Calculated properties

Calculations on CaPtGe (Imm2) with DFT (LDA) (remark: doubtful: it includes the strain energy of another functional's geometry) yield a formation energy of -0.93 eV atom⁻¹.
Calculations on a Zn_Si center in MgNi2Si2 (I4/mmm) (1/10 substitution) with DFT-HSE06 yield an energy of substitution of 0.91 eV.
Calculations on a Ti3WAl2C2(11-20) slab (P3m1) (d_slab = 7.5 Å) with r2SCAN+SOC (remark: doubtful: it includes the strain energy of another functional's geometry) yield a surface energy γ of 2.67 J/m2.
Calculations on a Ru3Ir(11-20) slab (P-6m2) (d_slab = 8.1 Å) with DFT-PBEsol yield an electron work function of 4.66 eV.
With DFT-PBEsol, we obtain for the (100) surface of Cd4ZnSTe4 (Imm2) (6.7 Å film) (remark: doubtful: the cells may differ in a second way, such as a distortion that only some of them made, so their differences needn't come from the stated change) an IP of 5.17 eV.
Calculations on the (10-10) surface of Sr2Ni3 (P-3m1) (3.5 Å film) with WC yield a density of states N(E) averaged over approximately EF ± 0.2 eV of 0.993 states/eV per atom, a spin polarization near EF of -36.50 % and a max. atomic spin moment ms of 0.597 μB.
Calculations on a Cu_Pd center (site 4 of 4) in Y3Pd8Au (Cm) (1/24 substitution) with DFT-r2SCAN (remark: doubtful: the cells may differ in a second way, such as a distortion that only some of them made, so their differences needn't come from the stated change) yield an energy of substitution of 0.25 eV.
Calculations on a (100) film of CaNiCN (about 9 Å thick (on the ordered crystal's own axes)) with DFT (LDA) yield an electron work function of 3.24 eV.
With DFT-HSE06, we obtain for Bi substituting for Sb in La3Au3Sb4 (I-43d) (1 in 16) a calculated max. energy gap near EF of 0.896 eV and a calculated occupied-unoccupied gap of 0.896 eV. Experiment gives undoped La3Au3Sb4 (I-43d) a band gap of 0.15 eV (polycrystal, optical reflectivity).
Calculations on Mg11YCu (C2/m) with DFT-r2SCAN yield a density of states N(E) averaged over approximately EF ± 0.4 eV of 0.413 states/eV per atom.
With DFT-PBEsol, we obtain for a Vac_Mn⁰ center in a sheet of RhMn3Te8 (cell size N_atoms = 36) a density of states N(E) averaged over approximately EF ± 0.4 eV of 0.514 states/eV per atom, a spin polarization near EF of -5.34 %, a M_tot per cell of 19.99 μB and a max. atomic spin moment ms of 2.945 μB.
Calculations on a Pb_Al center in LuAlO3 (Imma) (1/8 substitution) with DFT-r2SCAN yield a M_tot per cell of 1 μB and a max. atomic spin moment ms of 0.209 μB.